First-principles data

As measured, Cr3B4 (Immm) has a formation enthalpy of -281.2 kJ/mol (orthorhombic, 298 K).
Q: What does r2SCANh give for Cr3B4 (chromium boride) in Immm?
A: The formation energy is -0.28 eV/atom.

Experiment gives ErVO4 (I41/amd) a C33 of 313 GPa (Brillouin scattering), a C44 of 50.1 GPa (Brillouin scattering) and a C66 of 17.7 GPa (Brillouin scattering).
Task: estimate the HSE06 hybrid DFT result for zircon ErVO4.
Answer: elastic constant C33 336 GPa, elastic constant C44 51.7 GPa and elastic constant C66 21.7 GPa

Task: estimate the r2SCAN meta-GGA result for skutterudite PrRu4P12 (remark: 4f moments left out).
Answer: magnetic moment 0.00 μB/atom

Task: estimate the HSE06+D3 result for LiN3 (lithium nitride) in C2/m.
Answer: elastic constant C33 156 GPa, elastic constant C44 5.0 GPa and elastic constant C66 21.9 GPa

Measurements on Mg2Si (Fm-3m) find a bulk modulus of 55 GPa (Voigt average from measured stiffnesses).
Task: estimate the r2SCAN meta-GGA result for antifluorite Mg2Si.
Answer: bulk modulus 58 GPa

In the lab, BiI3 (R-3) shows a smallest direct gap of 1.96 eV (single crystal, spectroscopic ellipsometry).
Task: estimate the B3LYP result for rhombohedral BiI3 in R-3 (based on the r²SCAN-rVV10 crystal structure) (remark: it relaxed far from the starting structure).
Answer: computed least direct gap 3.47 eV

Q: What does vdW-DF3-opt2 give for In4Se3 (indium selenide) in Pnnm?
A: The formation energy is -0.42 eV/atom.

As measured, LaB6 (Pm-3m) has a bulk modulus of 173 GPa (CaB6 type).
Q: What does PET-MAD, Reuss's bound at 300 K, on a structure that the potential relaxed and DFT didn't give for LaB6 (lanthanum boride) in Pm-3m?
A: The bulk modulus is 131 GPa.

Measurements on TiB2 (P6/mmm) find a = 3.03 Å.
Q: What does AM05 give for hexagonal TiB2?
A: The lattice constant a is 3.016 Å and the lattice constant c is 3.176 Å.

When Fe2TiO4 (ulvöspinel, Fd-3m) is measured, the saturation moment per atom is 0.029 μB (in a saturating field, approximate; weak net moment of a nominal antiferromagnet).
Q: What does revPBE give for inverse spinel Fe2TiO4 in Imma?
A: The magnetic moment is 0.01 μB/atom.

Q: What does DFT-LDA give for ErSi2 in P6/mmm?
A: The formation energy is -0.58 eV/atom.

Measurements on Zr3N4 (I-43d) find a volume of 10.94 Å³/atom (diffraction).
Task: estimate the LAK result for cubic Zr3N4.
Answer: volume 11.5 Å³/atom

Task: estimate the HISS result for RbY(TeO3)2 in Pnma (single point on the r2SCAN geometry).
Answer: computed band gap 4.75 eV

Q: What does PBE0 give for Cr2AlC MAX phase in P63/mmc?
A: The magnetic moment is 0.03 μB/atom.

Task: estimate the SCAN result for NaOsO3 (sodium osmium oxide) in Pnma.
Answer: formation energy -1.43 eV/atom

Q: What does HSE06 hybrid DFT give for Cu3CdTi4O12 (copper cadmium titanium oxide) in Im-3 (after r2SCAN+U structural relaxation) (remark: on the structure from r²SCAN+U)?
A: The electronic permittivity is 6.00.